[PBEsol+DMFT] TiCu2Al (P6_3/mmc), ε_biax = +0.75% in the (0001) plane: computed band gap = 0.00 eV
[SevenNet-0 (machine-learned potential)] YCuGa (C2/m) (remark: without LO-TO splitting): highest zone-center phonon = 182 cm-1
[r2SCAN-L] CoAu6 (R-3m): density of states within about 0.2 eV of the Fermi level = 0.467 states/eV per atom, spin polarisation near the Fermi level = -42.00 %, largest spin moment on one atom = 1.903 μB
[r2SCAN] Fe2Co9Pd (P3m1), uniaxial [0001] strain of +2%: density of states within about 0.4 eV of the Fermi level = 0.768 states/eV per atom, spin polarisation near the Fermi level = -65.81 %, largest spin moment on one atom = 2.855 μB
[rVV10] C5H4F2OS2 (C2/c), ε_biax = +0.5% in the (100) plane (remark: doubtful): electron effective mass = 2.35 m_e
[HSE06] YRhH6 (R-3m), uniaxial [0001] strain of -1%: lattice constant a = 4.420 Å, lattice constant c = 11.46 Å, density = 5.083 g/cm³, mean distance to the nearest neighbour = 1.727 Å, shortest distance from H to its first shell of neighbours = 1.627 Å, longest distance from H to its first shell of neighbours = 1.627 Å
[PBEsol] ordered Ba0.5Sr0.5Co2O4 (P-31m) (remark: not the ground state): density of states within about 0.4 eV of the Fermi level = 0.748 states/eV per atom, spin polarisation near the Fermi level = -1.30 %, largest spin moment on one atom = 1.190 μB
[PBEsol] ZrScAg8 (C2/m): elastic Debye temperature = 238.8 K
[WC] B2 MnPd (Pm-3m), ε_biax = -3% in the (111) plane (remark: not the ground state; doubtful): mean Fermi velocity = 4.780 10⁵ m/s
[HSE06] Li2HPS4 (P1): volume = 19.1 Å³/atom
[PBEsol] Co2Ge (Pnma), -0.8% uniaxial strain along [010]: longest distance from Ge to its first shell of neighbours = 2.640 Å, mean transverse strain = 0.246 %
[HSE06] ZnHgSSe (P2/m) (remark: doubtful: it includes the strain energy of another functional's geometry): formation energy = -0.23 eV/atom
[PBEsol] ZrIrCuIn (F-43m): formation energy = -0.43 eV/atom
[MS-B86bl] CaIr2Sn7 (I4/mmm) (remark: doubtful: it includes the strain energy of another functional's geometry): formation energy = -0.33 eV/atom
[LDA] Sr3In2O5Se (P4/mmm): formation energy = -2.42 eV/atom
[SevenNet-0 (machine-learned potential)] HfAuCuIn (F-43m) (remark: without LO-TO splitting): highest zone-center phonon = 123 cm-1
[PBEsol] TlInCdGeTe4 (I222): volume = 29.6 Å³/atom
[PBEsol0] alpha-GeSe (Pnma), +1.5% biaxial strain in the (001) plane: computed band gap = 1.99 eV [lab value: unstrained GeSe (Pnma): band gap 1.13 eV (single crystal, room-temperature absorption)]
[r2SCAN+D3(BJ)] orthorhombic Sb2S3, uniaxial [001] strain of +1.5%: computed band gap = 1.49 eV [lab value: unstrained Sb2S3 (orthorhombic, Pnma): band gap 1.7 eV (300 K)]
[PET-OMat-S (machine-learned potential)] ZnIn4P4Se (R3m), ε_biax = +0.8% in the (0001) plane: volume = 26.3 Å³/atom
[r2SCAN] Ag3PSe4 (Pmn21), +3% biaxial strain in the (001) plane, other dimensions held: mean distance to the nearest neighbour = 2.399 Å, shortest distance from Se to its first shell of neighbours = 2.233 Å, longest distance from Se to its first shell of neighbours = 2.260 Å
[PBEsol] SbNiF6 (R-3), at p = 1.5 GPa: density of states within about 0.2 eV of the Fermi level = 0.303 states/eV per atom, spin polarisation near the Fermi level = -72.69 %, largest spin moment on one atom = 1.468 μB
[HSE06] ZnIn4P4Te (R3m): computed smallest direct gap = 1.220 eV
[HSE06@PBE] CdI2, 2D sheet: computed band gap = 3.35 eV
[r2SCAN] ordered PbZn0.5Hg0.5Te2 (P2/m), at p = 1.5 GPa: lattice constant a = 7.550 Å, lattice constant b = 4.344 Å, lattice constant c = 7.578 Å, density = 8.439 g/cm³, mean distance to the nearest neighbour = 3.003 Å, shortest distance from Hg to its first shell of neighbours = 3.017 Å
[r2SCAN] V2P (I4/mcm): density of states within about 0.2 eV of the Fermi level = 0.875 states/eV per atom
[HSE06+D3(BJ)] C14H8Se2 (P2_1/c), ε_biax = -1% in the (100) plane: volume = 11.2 Å³/atom [lab value: unstrained C14H8Se2 (P21/c): volume 12.07 Å³/atom (298 K, diffraction)]
[r2SCAN] MoAu5 (P2/m), ε_biax = -0.8% in the (001) plane: magnetic moment = 0.00 μB/atom
[PBEsol] HfTi2VO8 (C222), ε_biax = +0.8% in the (100) plane: volume = 11.9 Å³/atom
[HSE06] Ru2CuAl6 (C2/m), C2/m configuration: computed band gap = 0.00 eV
[PBEsol] Hf2Zr3N4 (P-3m1), (0001) in-plane biaxial strain of +3%, no out-of-plane cell relaxation: energy relative to the unstrained cell = 35.94 meV/atom, mean in-plane stress, positive in tension = 14.08 GPa
[r2SCAN] Pb5Sn2Se2Te5 (R3m), at p = 3 GPa: change in volume = -5.658 %